Simulation summary

r²SCAN predicts that a H interstitial defect (H_{i}) in VS (vanadium monosulfide) (No. 194) has a binding energy of a single interstitial H atom of -1.69 eV, a volume change on inserting one H atom of 1.6 Å3 and a change in the cell's net magnetic moment due to a single hydrogen interstitial of 1 Bohr magnetons.
r²SCAN gives Co13Cu2 (No. 2) a magnetization M of 1.7 Bohr magnetons per atom.
r²SCAN+U predicts that CuZn7Ni8O16 (No. 12) has a formation energy from the elements of -1.4 eV/atom.
an estimate of Ce³⁺'s light (r²SCAN+U ΔSCF and a learned potential's force constants) predicts that Ca2P2S6 (No. 14) has a Ce(III) luminescence Stokes shift (est.) of 0.37 eV and an estimated PL linewidth of each Ce(III) doublet component at T = 300 K of 235 meV.
r²SCANh gives HgZnO2 (No. 166) (nonmagnetic calculation) a mean atomic volume of 13 A^3/atom.
r²SCAN gives CdZnO2 (No. 166) a modulus of rigidity (G) of 54 GPa and an E of 147 GPa.
HSE06 gives Ba2ZnO3 (C2/c) a calculated lowest direct bandgap of 4.50 eV.
r²SCAN predicts that a (21-30)-oriented surface of TiReB (No. 189) has a surface energy σ of 2.9 J/m².
r²SCAN+rVV10 gives a neutral Se vacancy in CdZnSe2 (P-4m2) (Se-rich) a formation enthalpy of 3.0 eV.
r²SCANh gives AgGa2AsSe2 (No. 119) a formation energy from the elements of -0.5 eV/atom.
r²SCAN gives a (010)-oriented surface of Cu2InSe3 (No. 9) (remark: on the CuInSe2 side of (010), next to In and Se) a ΔE‡_diss from H2(g) (r²SCAN) of 0.908 eV, an E_TS(H2 dissociation, r²SCAN) of 0.91 eV and an adsorption energy ΔE_ads of H2 dissociated into neighboring fragments, calculated with r2SCAN of 0.25 eV.
r²SCAN+rVV10 predicts that Sr6Bi3O (No. 36) has a magnetization M of 0.0 Bohr magnetons per atom.
r²SCAN gives NaPdH2 (P4/mmm) a magnetization M of 0.0 Bohr magnetons per atom.
HSE06 predicts that HgZn4S5 (No. 160) has a calculated lowest direct bandgap of 1.96 eV.
r²SCAN gives Nb2CuSi2 (No. 12) a magnetization M of 0.0 Bohr magnetons per atom.
r²SCAN gives a (210)-oriented surface of V2WOs (No. 225) a WF of 4.3 eV.
r²SCAN predicts that a Ni interstitial defect (Ni_{i}) in ZrNb5C6 (No. 12) has a change in the cell's net magnetic moment due to a single nickel interstitial of 0.00 Bohr magnetons.
HSE06 gives Ge2SeS (P21/m) a calculated electronic band gap of 1.6 eV. In experiments on Ge2SeS (alloy, Pnma), the band gap is 1.38 eV (polarised absorption and photoreflectance).
r²SCAN+rVV10 gives Ag2HgSiTe3Se (Cm) a mean atomic volume of 29 A^3/atom.
the study of a defect (r²SCAN, against HSE06's band edges) gives a Fe interstitial defect (Fe_{i}) in Ca3MgO4 (No. 65) a formation energy of the defect with the Fermi level at mid-gap, under growth conditions that favour it of 3.11 eV and a midgap interstitial formation energy E_form relative to the elemental phase of 3.11 eV.
RPA, on RPBE's structures gives a (001)-oriented surface of Pd2Be (No. 139) a RPA adsorption energy of CO of -1.00 eV.
r²SCANh gives Cu8Ga7AsO16 (No. 12) a formation energy from the elements of -1.4 eV/atom.
r²SCAN+rVV10 gives BaPt2P3 (No. 14) a mean atomic volume of 22 A^3/atom.
r²SCANh predicts that AcBi16Sc15O48 (No. 146) has a calculated electronic band gap of 4.0 eV.